formula & space group & method & remark & result & lab value \\
\hline
cubic Sn$_{2}$Co$_{6}$B & No. 225 & r2SCAN meta-GGA & - & maximum on-site magnetic moment 1.03 μB; net magnetization 0.00 T; spin polarization ratio at the Fermi energy (absolute value) 0.00 %; energy advantage of parallel spin alignment over the best alternative arrangement -12 meV per magnetic atom & - \\
TmFe4B & P6/mmm & r2SCAN meta-GGA & 4f moments left out & maximum on-site magnetic moment 2.77 μB; net magnetization 1.27 T; spin polarization ratio at the Fermi energy (absolute value) 8 %; energy advantage of parallel spin alignment over the best alternative arrangement 26 meV per magnetic atom & saturation moment per atom 0.193 μB (CeCo4B type, 4.2 K) \\
mullite-type Al$_{2}$Fe$_{2}$Bi$_{2}$O$_{9}$ & - & r2SCAN+U & - & maximum on-site magnetic moment 3.97 μB; net magnetization 0.00 T; energy advantage of parallel spin alignment over the best alternative arrangement -15 meV per magnetic atom & - \\
orthorhombic LaSi & No. 63 & r2SCAN meta-GGA & the magnetic order is undecided & maximum on-site magnetic moment 0.07 μB; net magnetization 0.03 T; spin polarization ratio at the Fermi energy (absolute value) 19 % & - \\
Na2IrO3 & C2/m & r2SCAN meta-GGA & the magnetic order is undecided & maximum on-site magnetic moment 0.45 μB; net magnetization 0.17 T; spin polarization ratio at the Fermi energy (absolute value) 100 %; energy advantage of parallel spin alignment over the best alternative arrangement -1 meV per magnetic atom & ordered moment 0.22 μB (single crystal, for Ir, single-crystal neutron diffraction) \\
BaW2O6 & Cmcm & HSE06 hybrid DFT & - & maximum on-site magnetic moment 0.20 μB; net magnetization 0.08 T & - \\
double perovskite IrNiLa$_{2}$O$_{6}$ & - & r2SCAN+U & - & maximum on-site magnetic moment 1.66 μB; net magnetization 0.094 T; energy advantage of parallel spin alignment over the best alternative arrangement -8 meV per magnetic atom & - \\
L21 AlMnFe$_{2}$ & - & OFR2 & - & maximum on-site magnetic moment 2.14 μB; net magnetization 0.00 T; energy advantage of parallel spin alignment over the best alternative arrangement -46 meV per magnetic atom & saturation moment per atom 0.295 μB (spontaneous magnetisation) \\
B2 NiMn & No. 221 & r2SCAN meta-GGA & - & maximum on-site magnetic moment 3.78 μB; net magnetization 2.25 T; spin polarization ratio at the Fermi energy (absolute value) 39 %; energy advantage of parallel spin alignment over the best alternative arrangement 139 meV per magnetic atom & - \\
α-Sr2CrO4 & I4/mmm & r2SCAN meta-GGA & - & maximum on-site magnetic moment 1.59 μB; net magnetization 0.00 T; spin polarization ratio at the Fermi energy (absolute value) 0.00 %; energy advantage of parallel spin alignment over the best alternative arrangement -15 meV per magnetic atom & - \\
orthorhombic NiSeO$_{4}$ & No. 63 & r2SCAN+U & - & maximum on-site magnetic moment 1.72 μB; net magnetization 0.00 T; energy advantage of parallel spin alignment over the best alternative arrangement -12 meV per magnetic atom & - \\
cubic FeTi$_{3}$ & No. 225 & r2SCAN meta-GGA & - & maximum on-site magnetic moment 2.14 μB; net magnetization 0.46 T; spin polarization ratio at the Fermi energy (absolute value) 50 % & - \\
tetragonal TaTiSb & No. 139 & r2SCAN meta-GGA & - & maximum on-site magnetic moment 0.59 μB; net magnetization 0.00 T; spin polarization ratio at the Fermi energy (absolute value) 0.00 %; energy advantage of parallel spin alignment over the best alternative arrangement -11 meV per magnetic atom & - \\
triclinic MnP$_{4}$O$_{11}$ & No. 2 & r2SCAN+U & the magnetic order is undecided & maximum on-site magnetic moment 4.27 μB; net magnetization 0.00 T; energy advantage of parallel spin alignment over the best alternative arrangement 0.0 meV per magnetic atom & - \\
B2 FeCo & Pm-3m & OFR2 & - & maximum on-site magnetic moment 2.88 μB; net magnetization 2.41 T; spin polarization ratio at the Fermi energy (absolute value) 54 %; energy advantage of parallel spin alignment over the best alternative arrangement 240 meV per magnetic atom & ordered moment 2.9 μB (for Fe, ordered alloy, neutron diffraction and magnetometer), saturation magnetisation 2.433 T (wairauite) \\
tetragonal Ga$_{4}$V$_{2}$Sc & No. 139 & r2SCAN meta-GGA & - & maximum on-site magnetic moment 1.57 μB; net magnetization 0.00 T; spin polarization ratio at the Fermi energy (absolute value) 0.00 %; energy advantage of parallel spin alignment over the best alternative arrangement -115 meV per magnetic atom & - \\
Fe5Ni4 & I4/mmm & r2SCAN meta-GGA & - & maximum on-site magnetic moment 2.95 μB; net magnetization 1.94 T; spin polarization ratio at the Fermi energy (absolute value) 58 %; energy advantage of parallel spin alignment over the best alternative arrangement 34 meV per magnetic atom & - \\
cubic SnAlFe$_{4}$ & No. 216 & r2SCAN meta-GGA & - & maximum on-site magnetic moment 2.76 μB; net magnetization 1.44 T; spin polarization ratio at the Fermi energy (absolute value) 20 %; energy advantage of parallel spin alignment over the best alternative arrangement 68 meV per magnetic atom & - \\
tetragonal Sn$_{4}$Mn & No. 139 & r2SCAN+rVV10 & - & maximum on-site magnetic moment 3.68 μB; net magnetization 0.32 T; spin polarization ratio at the Fermi energy (absolute value) 18 %; energy advantage of parallel spin alignment over the best alternative arrangement 29 meV per magnetic atom & - \\
rhombohedral NiLiP$_{3}$O$_{9}$ & No. 146 & r2SCAN+U & the magnetic order is undecided & maximum on-site magnetic moment 1.73 μB; net magnetization 0.12 T; energy advantage of parallel spin alignment over the best alternative arrangement 0.0 meV per magnetic atom & - \\
CoSeS & P213 & r2SCAN meta-GGA & - & maximum on-site magnetic moment 1.09 μB; net magnetization 0.25 T; spin polarization ratio at the Fermi energy (absolute value) 100 %; energy advantage of parallel spin alignment over the best alternative arrangement 86 meV per magnetic atom & - \\
orthorhombic Tc$_{2}$Si & No. 62 & r2SCAN meta-GGA & the magnetic order is undecided & maximum on-site magnetic moment 0.38 μB; net magnetization 0.00 T; spin polarization ratio at the Fermi energy (absolute value) 0.00 %; energy advantage of parallel spin alignment over the best alternative arrangement -2 meV per magnetic atom & - \\
cubic Co$_{16}$Ta$_{6}$Ge$_{7}$ & No. 225 & r2SCAN meta-GGA & - & maximum on-site magnetic moment 1.28 μB; net magnetization 0.00 T; spin polarization ratio at the Fermi energy (absolute value) 0.00 %; energy advantage of parallel spin alignment over the best alternative arrangement -16 meV per magnetic atom & - \\
LuCoGe & Pnma & r2SCAN meta-GGA & - & maximum on-site magnetic moment 1.12 μB; net magnetization 0.00 T; spin polarization ratio at the Fermi energy (absolute value) 0.00 %; energy advantage of parallel spin alignment over the best alternative arrangement -58 meV per magnetic atom & - \\
tetragonal Al$_{5}$Mn$_{3}$ & No. 123 & r2SCAN meta-GGA & - & maximum on-site magnetic moment 3.05 μB; net magnetization 0.00 T; spin polarization ratio at the Fermi energy (absolute value) 0.00 %; energy advantage of parallel spin alignment over the best alternative arrangement -19.4 meV per magnetic atom & - \\
Ca2MnTaO6 & P21/m & r2SCAN meta-GGA & - & maximum on-site magnetic moment 3.30 μB; net magnetization 0.00 T; energy advantage of parallel spin alignment over the best alternative arrangement -5 meV per magnetic atom & - \\
monoclinic V$_{4}$Sr$_{4}$O$_{11}$ & No. 5 & r2SCAN+U+rVV10 & - & maximum on-site magnetic moment 1.41 μB; net magnetization 0.00 T; energy advantage of parallel spin alignment over the best alternative arrangement -17 meV per magnetic atom & - \\
tetragonal Ni$_{2}$ZnO$_{4}$ & No. 88 & r2SCAN+U & - & maximum on-site magnetic moment 1.00 μB; net magnetization 0.34 T; energy advantage of parallel spin alignment over the best alternative arrangement 8 meV per magnetic atom & - \\
orthorhombic Co$_{2}$TaB & No. 62 & r2SCAN meta-GGA & the magnetic order is undecided & maximum on-site magnetic moment 0.35 μB; net magnetization 0.00 T; spin polarization ratio at the Fermi energy (absolute value) 0.00 %; energy advantage of parallel spin alignment over the best alternative arrangement -2 meV per magnetic atom & - \\
rhombohedral AlCo$_{2}$Fe$_{2}$ & No. 166 & r2SCAN+rVV10 & - & maximum on-site magnetic moment 2.82 μB; net magnetization 1.71 T; spin polarization ratio at the Fermi energy (absolute value) 24 %; energy advantage of parallel spin alignment over the best alternative arrangement 179 meV per magnetic atom & - \\
tetragonal AlMn$_{2}$ & No. 139 & r2SCAN meta-GGA & - & maximum on-site magnetic moment 3.12 μB; net magnetization 0.00 T; spin polarization ratio at the Fermi energy (absolute value) 0.00 %; energy advantage of parallel spin alignment over the best alternative arrangement -41.1 meV per magnetic atom & - \\
orthorhombic CuCoMnGe$_{2}$ & No. 51 & GGA-PBEsol & - & maximum on-site magnetic moment 1.67 μB; net magnetization 0.00 T; spin polarization ratio at the Fermi energy (absolute value) 0.00 %; energy advantage of parallel spin alignment over the best alternative arrangement -42 meV per magnetic atom & - \\